First-principles data

DFT (LDA) gives B1 lithium chloride an elastic constant C33 of 76.4 GPa, an elastic constant C44 of 28.2 GPa and an elastic constant C66 of 28.2 GPa. When LiCl (Fm-3m) is measured, the C44 is 24.9 GPa (rock salt, single crystal). BLYP gives NaMnF3 in Pnma a spin moment of Mn of 4.16 μB. AM05 predicts that PbFCl-type strontium chlorofluoride has a volume of 19.7 Å³/atom. In the lab, it shows a volume of 19.74 Å³/atom (diffraction). r2SCAN0 predicts that skutterudite LaRu4Sb12 has an elastic constant C33 of 236 GPa, an elastic constant C44 of 46.8 GPa and an elastic constant C66 of 46.8 GPa. DFT-r2SCAN predicts that YCd4O(BO3)3 in #8 has a cohesive energy of 5.32 eV per atom. DD-r2SCANH with spin-orbit coupling predicts that NaSc(SeO3)2 in Pnma (on the r2SCAN structure) has a computed least direct gap of 6.85 eV. Experimentally, it has an optical gap of 5.5 eV (298 K, UV-vis diffuse reflectance). optB88-vdW predicts that SrFe2As2 in I4/mmm has a volume of 18.8 Å³/atom. In experiments on it, the volume is 19.04 Å³/atom (diffraction). vdW-DF2 gives cubic barium fluoride a formation energy of -4.22 eV/atom. As measured, BaF2 (Fm-3m) has a formation enthalpy of -287.9 kcal/mol (298 K).